{"formula": "Li₅ON", "sg": "P6₃/mmc", "xc": "DFT-r2SCAN", "formation energy [eV atom⁻¹]": -1.07}
{"formula": "SrCeN₂", "sg": "I4₁/amd", "xc": "DFT-r2SCAN", "formation energy [eV atom⁻¹]": -1.36}
{"formula": "CeGa₂", "sg": "Fd-3m", "xc": "DFT-PBE", "formation energy [eV atom⁻¹]": -0.53, "expt.": "CeGa2 (P6/mmm): formation enthalpy = -213.3 kJ/mol (high-temperature direct synthesis calorimetry)"}
{"formula": "NiS₃", "sg": "P1", "xc": "DFT-PBE", "formation energy [eV atom⁻¹]": -0.19}
{"formula": "AgHf₂IrTe₄", "sg": "Fd-3m", "xc": "DFT-r2SCAN", "formation energy [eV atom⁻¹]": -0.50}
{"formula": "fcc scandium dihydride", "xc": "DFT-PBEsol", "formation energy [eV atom⁻¹]": -0.77, "expt.": "formation enthalpy = -200 kJ/mol, or -0.691 eV/atom"}
{"formula": "Ca₂Ag₆Zn₁₁", "sg": "R-3m", "xc": "DFT-r2SCAN", "formation energy [eV atom⁻¹]": -0.18}
{"formula": "TaRe₂Si", "sg": "Fm-3m", "xc": "DFT-r2SCAN", "formation energy [eV atom⁻¹]": -0.27}
{"formula": "Ba₂AgNiO₄", "sg": "Cmmm", "xc": "DFT-r2SCAN", "formation energy [eV atom⁻¹]": -1.79}
{"formula": "CdAl2Se4", "sg": "Fd-3m", "xc": "DFT-r2SCAN", "formation energy [eV atom⁻¹]": -0.92}
{"formula": "Pt₇AgB", "sg": "F-43m", "xc": "DFT-r2SCAN", "formation energy [eV atom⁻¹]": -0.11}
{"formula": "Al2Te3", "sg": "Cc", "xc": "r2SCAN+rVV10", "formation energy [eV atom⁻¹]": -0.53, "expt.": "Al2Te3 (phase not stated): formation enthalpy = -78 kcal/mol (298 K, combustion microbomb calorimetry)"}
{"formula": "Rb₂LiNiF₆", "sg": "C2/m", "xc": "r2SCAN+U", "formation energy [eV atom⁻¹]": -2.67}
{"formula": "TiVO4", "sg": "Pnc2", "xc": "DFT-r2SCAN", "formation energy [eV atom⁻¹]": -2.94}
{"formula": "Zn₂PbSb₂", "sg": "I4cm", "xc": "DFT-r2SCAN", "formation energy [eV atom⁻¹]": -0.03}
{"formula": "Tl₄Pb₃P₄S₁₅", "sg": "P1", "xc": "DFT-r2SCAN", "formation energy [eV atom⁻¹]": -0.49}
{"formula": "FePSe", "sg": "P21/c", "xc": "r2SCAN+rVV10", "formation energy [eV atom⁻¹]": -0.42}
{"formula": "Cu3PdO4", "sg": "P2/c", "xc": "DFT-r2SCAN", "formation energy [eV atom⁻¹]": -0.73}
{"formula": "CsLi₂Sb", "sg": "Fm-3m", "xc": "DFT-r2SCAN", "formation energy [eV atom⁻¹]": -0.44}
{"formula": "Lu₂Ni₁₄Si₃", "sg": "R-3m", "xc": "DFT-r2SCAN", "formation energy [eV atom⁻¹]": -0.49}
{"formula": "BaMoAl4Ge2", "sg": "P4/mmm", "xc": "DFT-r2SCAN", "formation energy [eV atom⁻¹]": -0.19}
{"formula": "Pb₂FeVO₆", "sg": "Amm2", "xc": "r2SCAN+U", "formation energy [eV atom⁻¹]": -1.79}
{"formula": "Ta₄VB₄", "sg": "C2/m", "xc": "DFT-PBE", "formation energy [eV atom⁻¹]": -0.73}
{"formula": "tetragonal BaCu₂S₂", "xc": "HSEsol", "formation energy [eV atom⁻¹]": -1.17}